Calculated properties

We ran GGA-PBEsol on ordered In0.5Ga0.5P (P3m1, no. 156) (+3% [11-20] uniaxial strain) and found that its volume is 23.1 Å³/atom.
We ran PBE+U on CrCu2F4O (Cmcm, no. 63) and found that its volume is 13.3 Å³/atom.
In experiments on AgTaO3 (R3c), the volume is 12.10 Å³/atom (diffraction). We ran GGA-PBEsol on silver tantalate (R-3c, no. 167) and found that its volume is 12.0 Å³/atom.
Experiment gives unstrained TiCu (P4/mmm) a volume of 14.08 Å³/atom (diffraction). We ran GGA-PBEsol on delta-TiCu (P4/mmm) (+1.2% uniaxial strain along [100]) and found that its volume is 13.7 Å³/atom.
We ran r²SCAN on Cd2Mg2SSeTe2 (Pmm2, no. 25) ((001)-plane biaxial strain: +1%) and found that its volume is 29.9 Å³/atom.
When Sr2FeCuO6 (strontium iron copper oxide) (Fm-3m, no. 225) (+1.2% [111] uniaxial strain) is calculated with GGA-PBEsol, the volume is 11.1 Å³/atom.
When CdZnSn2O6 (R3) (+0.5% biaxial strain in the (0001) plane) is calculated with GGA-PBE, the volume is 12.8 Å³/atom.
When ordered Sn0.5Ge0.5S (Pmn2_1, no. 31) is calculated with vdW-DF-C09, the volume is 21.9 Å³/atom.
We ran LDA on ordered Ga0.5Al1.5O3 (R3, no. 146) and found that its volume is 8.6 Å³/atom.
When Cs4SeS4 (P-43m) (+4.5% biaxial strain in the (111) plane) is calculated with PBEsol+D3(BJ), the volume is 36.1 Å³/atom.
Experiment gives unstrained BN (F-43m) a volume of 5.91 Å³/atom (diffraction). When w-BN (P63mc) (-2.4% biaxial strain in the (0001) plane) is calculated with GGA-PBE, the volume is 5.7 Å³/atom.
When GeSiW (Cmmm, no. 65) ((001)-plane biaxial strain: -2.4%) is calculated with SevenNet-l3i5 (machine-learned potential), the volume is 14.1 Å³/atom.
We ran GGA-PBE on LiSbSe2 (I4_1/amd, no. 141) ((100)-plane biaxial strain: -1.5%) and found that its volume is 23.5 Å³/atom.
We ran r²SCAN on Sn9Si7 (Cm) and found that its volume is 28.0 Å³/atom.
When CdI2-type hafnium(IV) sulfide ((0001)-plane biaxial strain: -1%) is calculated with MACE-MPA-0+D3(BJ) (machine-learned potential), the volume is 21.3 Å³/atom.
Experimentally, Si2N2O (Cmc21) has a volume of 11.76 Å³/atom (diffraction). We ran MACE-MPA-0 (machine-learned potential) on sinoite (disilicon dinitride oxide) and found that its volume is 12.2 Å³/atom.
When GaAs (F-43m) is measured, the volume is 22.59 Å³/atom (diffraction). We ran PBE+SOC on cubic gallium monoarsenide and found that its volume is 24.3 Å³/atom.
When Pb2MgSe2Te (P-3m1) (+0.8% uniaxial strain along [0001]) is calculated with GGA-PBEsol, the volume is 27.3 Å³/atom.
When ordered HgSe0.5Te0.5 (R3m, no. 160) is calculated with GGA-PBEsol, the volume is 31.8 Å³/atom.
When ordered Sn0.125Ge0.125Si0.75 (R3m, no. 160) (at 1 GPa) is calculated with LDA, the volume is 21.0 Å³/atom.
When YScGa2N4 (yttrium scandium gallium nitride) (P4/mmm, no. 123) is calculated with GGA-PBEsol, the volume is 11.5 Å³/atom.
When Sr2HfZrO6 (I4/m) (-0.8% biaxial strain in the (001) plane) is calculated with LDA, the volume is 13.1 Å³/atom.
We ran PET-OMat-S (machine-learned potential) on Ge3N8SiSn2 (Pm, no. 6) (+1% [100] uniaxial strain) and found that its volume is 13.8 Å³/atom.
When intermetallic Ru4Co3 (R-3m, no. 166) is calculated with PET-OMat-S (machine-learned potential), the volume is 12.7 Å³/atom.